DFT results

## Na4PbO4 (P-1)
DFT (PBE) results
calculated band gap E$_{g}$: 1.41 eV

## molybdenum trisulfide (MoS$_{3}$), two-dimensional crystal, +1.5% uniaxial strain along a shortest lattice vector, other dimensions held
DFT (PBE) results
remark: doubtful: the cell may not be fully relaxed
vertical height h between the lowest and highest atoms: 6.962 Å

## ordered WSe$_{1.5}$Te$_{0.5}$ (P3m1), at 4 GPa
PBE0@PBE results
calculated E$_{g}$ (direct): 2.407 eV

## InBN$_{2}$ (P3m1)
PBE0 results
calculated band gap E$_{g}$: 2.62 eV

## ZrVN$_{2}$ (Pmmn)
PET-OMat-S (machine-learned potential) results
E$_{f}$: -1.35 eV per atom

## ordered CdSe$_{0.5}$Te$_{0.5}$ (R$\bar{3}$m)
BLYP results
V/N: 28.2 Å³ per atom

## Ga5AlAs6 (P3m1)
HSE06@PBE results
calculated E$_{g}$ (direct): 1.357 eV

## AuAg2In (P3m1), -2.4% biaxial strain in the (11-20) plane
PET-OMat-S (machine-learned potential) results
strain energy: 1.305 meV/atom
average in-plane normal stress (+ tensile, − compressive): -0.222 GPa

## BiVSe$_{4}$ (Cmmm)
MACE-MPA-0 (machine-learned potential) results
lowest q = 0 optical phonon frequency ν$_{opt}$ (minus sign if imaginary): -40.29 1/cm

## zinc-blende SiGe (F-43m)
WC results
V/N: 21.3 Å³ per atom

## cadmium metasilicate (CdSiO$_{3}$) (Pmn2$_{1}$), on the lattice of ZnSiO3
hybrid DFT (HSE06) results
calculated band gap E$_{g}$: 3.24 eV
observed: unstrained CdSiO3 (P21/c): band gap 5.1 eV (powder, 10 K, synchrotron UV-VUV luminescence excitation edge)

## Hf$_{2}$Ge (I4/mcm), +2% biaxial strain in the (001) plane
optB88-vdW results
N(E) within ~0.2 eV of E$_{F}$: 0.407 states/eV per atom
average in-plane normal stress (+ tensile, − compressive): 4.850 GPa

## ordered GeSe$_{0.2}$Te$_{0.8}$ (I4/mmm)
revTPSS results
remark: doubtful: it includes the strain energy of another functional's geometry
E$_{f}$: -0.12 eV per atom

## MoReTe$_{4}$ (C2/m)
rev-vdW-DF2 results
N(E) within ~0.4 eV of E$_{F}$: 0.394 states/eV per atom

## LuCoSi$_{2}$ (Immm)
DFT (PBE) results
V/N: 15.6 Å³ per atom

## IrCoAl$_{4}$ (P4/mmm)
DFT (PBEsol) results
unit-cell parameter a: 4.176 Å
cell parameter along the c axis: 5.421 Å
crystal density: 6.309 g/cm^3
mean NN distance: 2.471 Å

## TaCo$_{3}$ (R$\bar{3}$m), +1.5% uniaxial strain along [0001]
MACE-MPA-0 (machine-learned potential) results
strain energy: 2.655 meV/atom
uniaxial tensile stress (negative in compression): 4.616 GPa

## molybdenum diselenide (MoSe$_{2}$), two-dimensional crystal, +1.5% biaxial strain in its plane
GFN1-xTB (tight binding) results
strain energy: 4.417 meV/atom
average in-plane stress σ$_{2D}$ (+ tensile, − compressive): 1.385 N/m

## cesium copper trichloride (CsCuCl$_{3}$) (P6$_{3}$/mmc), at 1 GPa
DFT (PBE) results
N(E) within ~0.2 eV of E$_{F}$: 0.765 states/eV per atom
degree of spin polarisation around E$_{F}$: -96.99 %
maximum local spin moment: 0.529 μB
observed: CsCuCl3 (P6122): ordered moment 0.58 μB (for Cu, at 4.2 K, by neutron diffraction, on a single crystal)

## LaYCu$_{2}$Sb$_{4}$ (P4mm)
SevenNet-l3i5 (machine-learned potential) results
V/N: 24.1 Å³ per atom

## AgInSTe (I2$_{1}$2$_{1}$2$_{1}$), -1.5% uniaxial strain along [010]
PBE+D3 results
calculated E$_{g}$ (direct): 0.354 eV

## W3Mo3Co7 (R3m), +3% uniaxial strain along [0001]
DFT (PBEsol) results
V/N: 12.5 Å³ per atom

## B1 lanthanum arsenide, at 1 GPa
DFT (PBEsol) results
remark: doubtful
N(E) within ~0.2 eV of E$_{F}$: 0.121 states/eV per atom

## ordered Ta$_{0.5}$Nb$_{0.5}$Co$_{2}$ (F$\bar{4}$3m)
DFT (PBE) results
net magnetic moment μ: 0.16 μ_B/atom

## Cu2GaAlO4 (P-3m1)
DFT (PBE) results
CBM effective mass: 0.52 m_0

## Sr2HfTiO6 (I4/m)
DFT (PBEsol) results
remark: doubtful
CBM effective mass: 0.77 m_0

## TiSnSSe$_{3}$ (P3m1)
SevenNet-l3i5+D3(BJ) (machine-learned potential) results
bulk modulus: 37 GPa

## Ba$_{4}$Ti$_{3}$O$_{10}$ (Cmce), -2.4% uniaxial strain along [010]
DFT (PBEsol) results
strain energy: 5.981 meV/atom
uniaxial tensile stress (negative in compression): -5.920 GPa

## 1T-niobium disulfide
DFT (PBEsol) results
calculated band gap E$_{g}$: 0.00 eV
observed: NbS2 (2H, P63/mmc): band gap 0 eV (a metal, no gap)

## BST50 (BaSrTi$_{2}$O$_{6}$) (P4/mmm), +2.4% uniaxial strain along [100]
TASK results
calculated E$_{g}$ (direct): 2.621 eV
observed: BaSrTi2O6 (alloy, Pm-3m): smallest direct gap 3.96 eV (film, optical transmittance)

## Ca$_{2}$Ni$_{2}$Ge (Fdd2)
DFT (PBE) results
unit-cell parameter a: 9.383 Å
lattice parameter b: 14.99 Å
cell parameter along the c axis: 5.516 Å

## CdPbTe$_{2}$ (P$\bar{4}$m2), on the lattice of CdHgTe2
DFT (PBEsol) results
remark: doubtful: the gap is so narrow that the bands may be inverted
hole effective mass m$_{h}$* harmonically averaged over directions: 0.366 m_0